DFT results

At the GGA-PBEsol level, Pb3Ca (Pm-3m) ((001) biaxial strain, ε = -2%) shows an atomic volume of 28.3 Å^3/atom. Measurements on unstrained Pb3Ca (Pm-3m) find a volume of 29.25 Å³/atom (diffraction).

At the r2SCAN0 level, ordered Si0.5Ge0.5 (R3m) shows a calculated E_gap of 1.75 eV. In experiments on Si0.5Ge0.5 (alloy, amorphous), the optical gap is 1.43 eV (film, hydrogenated a-Si,Ge:H, about 50 at.% Ge, magnetron sputtered, Tauc plot).

At the r2SCAN+rVV10 level, Y4As3Bi (Cmmm) shows a mean density of states in a window of roughly ±0.2 eV centred on EF of 0.094 states/eV per atom.

At the GGA-PBEsol level, CaLaCu2Si4 (Amm2) shows a ΔEf of -0.56 eV/atom.

At the MACE-MPA-0 (machine-learned potential) level, TaTi2O6 (P-31m) (P-31m order with 67% unlike pairs) shows an atomic volume of 10.9 Å^3/atom.

According to SevenNet-l3i5 (machine-learned potential), Gd3Pt2AuIn3 (P-62m) (on the lattice of La3Pt2AuIn3) has a GH of 15.27 GPa, a Young's modulus (Voigt–Reuss–Hill average) of 42.14 GPa, a single-crystal elastic constant C11 of 83.81 GPa, a single-crystal elastic constant C12 of 57.85 GPa, a single-crystal elastic constant C13 of 47.50 GPa and a single-crystal elastic constant C33 of 63.71 GPa.

According to GAM, ordered MgS0.25Te0.75 (P3m1) has a single-crystal elastic constant C13 of 21.60 GPa, a single-crystal elastic constant C33 of 61.35 GPa, a single-crystal elastic constant C44 of 12.71 GPa, a νH of 0.316, a polycrystalline longitudinal sound velocity of 4.002 km/s and a polycrystalline shear wave velocity of 2.076 km/s.

At the LDA level, ordered NbTe0.25S1.75 (P3m1) (+1.12% shear deformation between [11-20] and [0001]) shows a calculated E_gap of 0.00 eV.